First-principles data

Formula & Symmetry & Method & Cell volume per atom [Å³/atom] & measured \\
\hline
ordered ZnS$_{0.5}$Se$_{0.5}$ & P$\bar{4}$m2 & LDA & 19.9 & - \\
MgGeO$_3$ & Cm & MACE-MPA-0 (machine-learned potential) & 11.3 & MgGeO3 (C2/c): volume = 10.88 Å³/atom (293 K, diffraction) \\